Computed values

Task: estimate the hybrid DFT (HSE06) result for Fe2Ga(AsO4)3 in C2.
Answer: heat of formation -1.5 eV per atom

Q: What does r2SCAN+U, scaled to measurement give for tetragonal ZnSc(PO4)(SO4) in I-4m2?
A: The r²SCAN+U emission energy Eem of Mn²⁺ is 2.59 eV.

Q: What does DFT (r2SCAN) give for H in an interstitial position in trigonal aluminum chromium nitride (Al15CrN16) in P3m1?
A: The relaxation volume of one H interstitial is 0.7 Å^3 and the net cell magnetic moment change ΔM for one added H atom is 0.01 μ_B.

Task: estimate the DFT (r2SCAN) result for orthorhombic tantalum molybdenum nitride (Ta3Mo8N18) in Amm2.
Answer: net magnetic moment μ 0.0 μB/atom

As measured, In6S7 (P21/m) has a volume of 22.86 Å³/atom (diffraction).
Task: estimate the DFT (r2SCAN) result for monoclinic In6S7 (hexaindium heptasulfide) in P21/m.
Answer: V/N 23 Å³/atom

Q: What does DFT (r2SCAN) give for ScHfTiC2 in P-3m1?
A: The crystallographic density Dx is 6.83 g/cc, the formation energy with respect to competing phases is 81 meV per atom, the cohesive energy is 6.84 eV per atom and the DOS(EF) is 0.33 per eV per atom.

Task: estimate the DFT (r2SCAN) result for orthorhombic Hf2Si3As in Cmcm.
Answer: net magnetic moment μ 0.0 μB/atom

Q: What does hybrid DFT (HSE06) give for rhombohedral thallium titanium oxide (Tl6Ti2O7) in R-3?
A: The calculated minimum direct energy gap is 3.00 eV.